Calculated properties

GeC (space group Cm) (on the lattice of SiC) was studied in PBE (remark: doubtful), where its density of states within about 0.2 eV of the Fermi energy equals 0.166 states/eV per atom.
manganese ditelluride (space group #205) was studied in PET-OMat-S (machine-learned potential), where its V/N equals 21 Å³ per atom. In the lab, MnTe2 (Pa-3) shows a volume of 27.89 Å³/atom (diffraction).
Al4Cu3 (space group #12) was studied in LDA (remark: doubtful: it includes the strain energy of another functional's geometry), where its formation energy from the elements equals -0.1 eV per atom.
TiCuAl2 (space group P4/mmm) was studied in PBEsol (remark: without LO-TO splitting), where its highest phonon wavenumber at q = 0 (without LO–TO splitting) equals 381 cm-1.